Formula  Space group  System  Theory  Remark  Result  measured
In5Ga2P5As2  R3m  +1.5% biaxial strain in the (0001) plane, other dimensions held  DFT-r2SCAN  -  lowest zone-centre optic mode frequency (negative when imaginary) 31.35 cm⁻¹  -
Y2ScAg3O6  C2/m  -  DFT-r2SCAN  -  highest Γ-point phonon frequency of the simulation cell 620.2 cm⁻¹  -
Hf2TiGeC4  P3m1  -  PET-MAD-S 1.6 (machine-learned potential)  -  incompressibility 150 GPa  -
Ba-Mg-Al-Ga compound Ba2Mg2Al5Ga  C222  -  r2SCAN+D3(BJ)-ATM  -  DOS within ~0.4 eV of EF 0.345 states/eV per atom; ΔH_mix relative to BaMgGa3 (I-4m2) and BaMgAl3 (I-4m2) 17.37 meV/atom  -
Ba2CaTa2O8  R-3m  -  DFT-r2SCAN  doubtful  orientationally averaged effective hole mass (harmonic average) 2.919 m₀  -
Heusler HfRu2Sn  -  -  SOGGA11  -  mean atomic volume 16.8 Å³/atom  -
barium copper scandium selenide BaCuScSe3  P2_1/m  -  DFT-HSE06  -  calculated smallest valence-to-conduction band gap at the same k-point 1.236 eV  -
HfSiC2  Pmn2_1  -  DFT-r2SCAN  doubtful  E_f -0.34 eV per atom  -
TiS2  I41/amd  -  SOGGA  -  mean atomic volume 18.4 Å³/atom  TiS2 (C2/m): volume = 39.12 Å³/atom (diffraction)
vanadium gallium germanide V4GaGe  P4/mmm  +2% biaxial strain in the (001) plane  DFT-HSE06  -  calculated energy gap 0.00 eV  -
L12 TiPd3  Pm-3m  +2% biaxial strain in the (001) plane  DFT-HSE06  -  mean atomic volume 14.9 Å³/atom  unstrained TiPd3 (Pm-3m): volume = 13.94 Å³/atom (diffraction)
GaTaO4 (gallium tantalate)  I4_1md  -  DFT-r2SCAN  without LO-TO splitting  highest-frequency Γ mode without LO–TO splitting 869 cm⁻¹  -
La-Ag-Zn compound La2AgZn3  Cm  -  DFT-r2SCAN  -  electron-phonon resistivity at 300 K 94.8 μΩ·cm  -
AlN (aluminum nitride)  F-43m  +3% biaxial strain in the (001) plane  DFT-r2SCAN  without LO-TO splitting  highest-frequency Γ mode without LO–TO splitting 650 cm⁻¹  AlN (F-43m): highest zone-centre phonon = 646 cm⁻¹ (film, infrared spectroscopic ellipsometry)
Pd-Ag compound PdAg  C2/m  -  DFT-HSE06  -  DOS within ~0.2 eV of EF 0.238 states/eV per atom; average Fermi velocity 9.038 10⁵ m/s  -
MgSc3FeCo  I4/mmm  -  HISS  -  calculated energy gap 0.00 eV  -